First-principles data

Compound  Symmetry  Case  Functional  Remark  Result  measured
PtPd9Sn2 intermetallic  P4/mmm, #123  indium dopant on a tin site, substituted fraction x = 1/4  PET-OMat-S (machine-learned potential)  -  ΔE_sub 0.20 eV  -
magnesium zinc oxide (Mg4Zn3O7)  R3, #146  neutral zinc monovacancy, 28-atom supercell  GGA-PBEsol  -  net spin magnetization integrated over the cell 1.966 μB; highest spin magnetic moment among all atomic sites 0.195 μB  -
CdZnSeTe  P1, #1  neutral zinc monovacancy (site 1 of 4), 32 atoms per supercell, pure elements as reference  r2SCAN+D3(BJ)-ATM  doubtful: it includes the strain energy of another functional's geometry  E_f 2.70 eV  -
rubidium aluminum sulfide (RbAlS2)  Ama2, #40  neutral rubidium self-interstitial, 48-atom supercell  r²SCAN  -  calculated largest gap near EF 3.692 eV; calculated energy gap between occupied and unoccupied states 0.000 eV  -
Ga4Al2P3As3  Pm, #6  tin dopant on a phosphorus site (site 1 of 3), substituted fraction x = 1/6  r²SCAN  -  ΔE_sub 2.56 eV  -
Hf6ZrCN6  Cm, #8  -  SCAN+rVV10  -  mean density of states in a window of roughly ±0.4 eV centred on EF 0.265 states/eV per atom  -
Fe3Ir8  -  (100) film, about 8 Å thick ({510} on the underlying cubic axes)  HSE  -  mean density of states in a window of roughly ±0.2 eV centred on EF 0.525 states/eV per atom; spin polarization near the Fermi level -1.58 %; highest spin magnetic moment among all atomic sites 3.605 μB  -
Sc7Rh2Se2  Imm2  (010) surface, 7.0 Å film  vdW-DF3-opt2  doubtful: it includes the strain energy of another functional's geometry  surface energy 1.94 J/m²  -
BaMgSi  Pnma  (010) surface, 9.5 Å film  r²SCAN  -  conduction band minimum below the vacuum level 2.47 eV  -
C38-type manganese aluminum germanide  -  vanadium dopant on a manganese site, substituted fraction x = 1/8  MS-PBEl  -  mean density of states in a window of roughly ±0.4 eV centred on EF 0.282 states/eV per atom; spin polarization near the Fermi level 17.65 %; net spin magnetization integrated over the cell 16.57 μB; highest spin magnetic moment among all atomic sites 2.390 μB  -
Zr4Sn2CN  P-3m1  (11-20) surface, 8.3 Å film  TASK  -  electron work function 2.93 eV  -
Hf3ZrS7Te  P3m1, #156  selenium dopant on a sulfur site (site 4 of 7), substituted fraction x = 1/28  r2SCAN+D3(BJ)  doubtful  c-axis lattice parameter 24.13 Å  -
Sr2CuInO3S  P4/nmm  K substituting for Sr (4-fold site), 1 in 8  r2SCAN-L  doubtful  net spin magnetization integrated over the cell 0.219 μB; highest spin magnetic moment among all atomic sites 0.030 μB  -
Ti3Al  P63/mmc  Sb substituting for Ti, 1 in 18  r²SCAN  -  calculated energy gap between occupied and unoccupied states 0.000 eV  -
Ce2S3O  Pn-3m, #224  -  HSE  -  calculated band gap 1.73 eV  -
calcium manganese nickel oxide (Ca3MnNiO6)  R-3c, #167  neutral antisite manganese on the nickel sublattice, 44-atom supercell  r²SCAN  not the ground state  mean radial displacement of the defect's first coordination shell (positive outward) 0.045 Å; maximum atomic displacement in the host lattice 0.092 Å  -
Fe2CoPd3 intermetallic  P4/mmm, #123  -  r²SCAN  -  mean atomic volume 13.6 Å^3/atom  -
scandium indium nitride (Sc2InN3)  Pmmm, #47  neutral antisite scandium on the indium sublattice, 48 atoms per supercell, pure elements as reference  mBEEF  doubtful: it includes the strain energy of another functional's geometry  E_f -4.85 eV  -
orthorhombic palladium monogermanide  -  -  MACE-MPA-0 (machine-learned potential)  -  mean atomic volume 16.5 Å^3/atom  volume 15.75 Å³/atom (diffraction)
In6Ga2PNAs6  P1, #1  -  PET-MAD-S 1.6 (machine-learned potential)  -  compression modulus 64 GPa  -
delafossite LaCuO2  R-3m  Be substituting for Cu, 25% Be  GGA-PBEsol  doubtful: the moment doesn't fit the electron count, so bands are partly filled on this k-mesh  net spin magnetization integrated over the cell 0.762 μB; highest spin magnetic moment among all atomic sites 0.020 μB  -
SrCaNiZn  R3m  (11-20) surface, 6.3 Å film  HISS  -  mean density of states in a window of roughly ±0.2 eV centred on EF 0.571 states/eV per atom  -
lanthanum ruthenium iridium phosphide (LaRuIrP2)  P4/nmm, #129  -  GGA-PBEsol  -  mean density of states in a window of roughly ±0.4 eV centred on EF 0.386 states/eV per atom  -
lanthanum vanadium trioxide (LaVO3)  Pnma, #62  (100) slab, film thickness 11.0 Å  HSE  not the ground state  ionisation energy 4.10 eV  -
KSn2Se2S2  P1, #1  -  HSE  -  ΔH_mix relative to KSn2Se4 (Cm) and KSn2S4 (Cm) 3.59 meV per atom  -
Y3GaN  Pm-3m  -  HSE  -  mean density of states in a window of roughly ±0.4 eV centred on EF 0.350 states/eV per atom  -
ordered GaP0.75Sb0.25 (010) surface  Cm, #8  film thickness 7.9 Å  HISS+SOC  -  ionisation energy 5.77 eV  -
iridium rhodium germanide (IrRhGe4)  I41/amd, #141  (110) slab, film thickness 8.3 Å  rVV10  -  electron work function 4.81 eV  -
MnRu5 intermetallic  P2/m, #10  -  PET-OMat-S (machine-learned potential)  -  formation enthalpy 0.10 eV atom⁻¹  -
In7P6As  P1  -  r²SCAN  -  lattice parameter along the a axis 5.936 Å; lattice parameter b 7.268 Å; c-axis lattice parameter 9.382 Å  -
GaAl3P2As2  Amm2  -  PET-OMat-S (machine-learned potential)  -  compression modulus 72 GPa  -
strontium nickel silicide (SrNiSi2)  R-3m, #166  (10-10) slab, film thickness 4.5 Å  r²SCAN  -  electron work function 3.33 eV  -